DFT results

## TiNb7N8 (Cmmm)
PET-OMAD-S (machine-learned potential) results
remark: without LO-TO splitting
top zone-centre optical mode: 639 cm⁻¹

## Sr6N2BiP (Fm-3m, no. 225)
PET-OMAD-S (machine-learned potential) results
remark: without LO-TO splitting
top zone-centre optical mode: 429 cm⁻¹

## InGaAsSb (R3m, no. 160)
DFT (LDA) results
remark: without LO-TO splitting
top zone-centre optical mode: 247 cm⁻¹

## Ge3As4 (I-43d, no. 220), +1.6% (001) biaxial strain
DFT (r2SCAN) results
remark: doubtful: differences from other cells or methods may come from unequal k-meshes, smearings or other settings; without LO-TO splitting
top zone-centre optical mode: 267 cm⁻¹

## germanium disulphide (GeS2) (Ibam, no. 72), lattice fixed to that of SiS2
rVV10 results
remark: without LO-TO splitting
top zone-centre optical mode: 438 cm⁻¹

## orthorhombic perovskite barium titanium oxide
DFT-PBEsol results
remark: without LO-TO splitting
top zone-centre optical mode: 520 cm⁻¹
lab value: highest zone-centre phonon = 532 cm⁻¹ (Raman scattering)

## FePtPdNi (Pmmm)
SevenNet-0 (machine-learned potential) results
remark: without LO-TO splitting
top zone-centre optical mode: 185 cm⁻¹

## Mg4SnSiO8 (P2/m)
rigid-ion Morse (force field) results
remark: without LO-TO splitting
top zone-centre optical mode: 851 cm⁻¹

## TiSnPb2O6 (Pmm2, no. 25)
DFT-PBEsol results
remark: without LO-TO splitting
top zone-centre optical mode: 719 cm⁻¹

## In2PAs (P3m1, no. 156), +1% (0001) biaxial strain
GFN1-xTB (tight binding) results
remark: without LO-TO splitting
top zone-centre optical mode: 342 cm⁻¹

## PbZnSSe (P4/mmm)
DFT-PBEsol results
remark: without LO-TO splitting
top zone-centre optical mode: 227 cm⁻¹

## CuAu-type GaInAs2
revPBE+D3(BJ) results
remark: without LO-TO splitting
top zone-centre optical mode: 245 cm⁻¹

## cubic tantalum(IV) carbide
DFT-PBE results
remark: without LO-TO splitting
top zone-centre optical mode: 543 cm⁻¹

## wurtzite SiGe (P63mc), +1% uniaxial strain along [1-100]
PET-MAD-S 1.6 (machine-learned potential) results
remark: without LO-TO splitting
top zone-centre optical mode: 412 cm⁻¹
lab value: Si0.5Ge0.5 (diamond-type random alloy, Fd-3m): highest zone-centre phonon = 490 cm⁻¹ (film, 300 K, Raman scattering)

## AlIn3O6 (R3, no. 146)
DFT-PBE results
remark: without LO-TO splitting
top zone-centre optical mode: 607 cm⁻¹

## ZrSiN2O (Cc, no. 9), lattice fixed to that of GeSiN2O
MACE-MPA-0 (machine-learned potential) results
remark: without LO-TO splitting
top zone-centre optical mode: 1125 cm⁻¹